DFT results

Task: estimate the mBJ result for CSe (space group Pnma).
Answer: calculated minimum direct energy gap 3.232 eV

Task: estimate the HSE06 result for ordered Mg0.4Cd0.6S0.8Se0.2 (space group Imm2) (+1.5% biaxial strain parallel to (001)).
Answer: calculated minimum direct energy gap 2.670 eV

Task: estimate the r²SCAN result for CsSbO2 (space group C2/c).
Answer: calculated minimum direct energy gap 2.755 eV

Task: estimate the AK13 result for CuPt-ordered InAlP2 (space group R3m) (at 1 GPa).
Answer: calculated minimum direct energy gap 2.811 eV
As measured, Al0.5In0.5P (alloy, F-43m) has a smallest direct gap of 2.69 eV (film, 5 K).

Q: What does DD-r2SCANH give for the scandium aluminum fluoride Sc2AlF9 (space group P-3m1) (-2.4% biaxial strain parallel to (0001))?
A: The calculated minimum direct energy gap is 13.51 eV.

Q: What does MGGAC give for Al3P2As (space group Imm2)?
A: The calculated minimum direct energy gap is 2.390 eV.

Task: estimate the PBEsol result for Ca1 Mg2 N1 Sb1 (space group P4/mmm) (remark: doubtful: the gap is so narrow that the bands may be crossed or inverted).
Answer: calculated minimum direct energy gap 0.049 eV

Q: What does GW (G0W0@HSE06) give for the magnesium scandium gallium oxide MgScGaO4 (space group Imma)?
A: The calculated minimum direct energy gap is 5.858 eV.

Task: estimate the HSE06 result for Rb3K3TeS2Se3 (space group R3) (-0.75% uniaxial strain along [1-100]).
Answer: calculated minimum direct energy gap 2.083 eV, E_strain 0.140 meV atom⁻¹ and uniaxial stress (tension positive) -0.159 GPa

Q: What does PBEsol give for the calcium zinc oxide Ca4ZnO5 (space group I4)?
A: The calculated minimum direct energy gap is 3.296 eV.

Task: estimate the PBE0 result for Na4ZnAs2 (space group R-3m).
Answer: calculated minimum direct energy gap 2.022 eV

Task: estimate the DSH result for As1 O6 Sb1 Sc2 (space group R3m).
Answer: calculated minimum direct energy gap 6.296 eV

Task: estimate the r²SCAN result for the scandium calcium tin oxide Sc2CaSnO6 (space group R3).
Answer: calculated minimum direct energy gap 4.419 eV

Task: estimate the HSE06 result for Ba3 Bi2 Ca3 H3 Sb1 (space group R32).
Answer: calculated minimum direct energy gap 1.228 eV

Q: What does LDA give for magnesium cyanamide (space group P63/mmc) (under an applied pressure of 3 GPa)?
A: The calculated minimum direct energy gap is 3.856 eV.

Task: estimate the HISS+SOC result for ordered Cd0.2Zn0.8Se0.4Te0.6 (space group R3m).
Answer: calculated minimum direct energy gap 1.148 eV and mh* (harmonic average over directions) 0.284 m0

Q: What does HSE06 give for hafnium silicate (space group I-4m2)?
A: The calculated minimum direct energy gap is 6.358 eV.

Q: What does HSE06 give for In3BP4 (space group R3m)?
A: The calculated minimum direct energy gap is 0.415 eV.

Task: estimate the LDA result for Ca1 Mg2 O8 P2 (space group P-3).
Answer: calculated minimum direct energy gap 4.887 eV

Task: estimate the optPBE-vdW result for the magnesium molybdenum nitride MgMoN2 (space group P63/mmc).
Answer: calculated minimum direct energy gap 1.604 eV

Task: estimate the LDA result for omeiite (OsAs2) (space group Pnnm).
Answer: calculated minimum direct energy gap 0.881 eV

Q: What does TASK give for Cs2Cd2SnTe4 (space group C2/m)?
A: The calculated minimum direct energy gap is 1.845 eV.

Q: What does AM05 give for Li2 Se3 Si1 (space group Cc)?
A: The calculated minimum direct energy gap is 2.538 eV.

Task: estimate the HSE06 result for BSi2P (space group I-42d) (-1.2% uniaxial strain along [100]).
Answer: calculated minimum direct energy gap 0.979 eV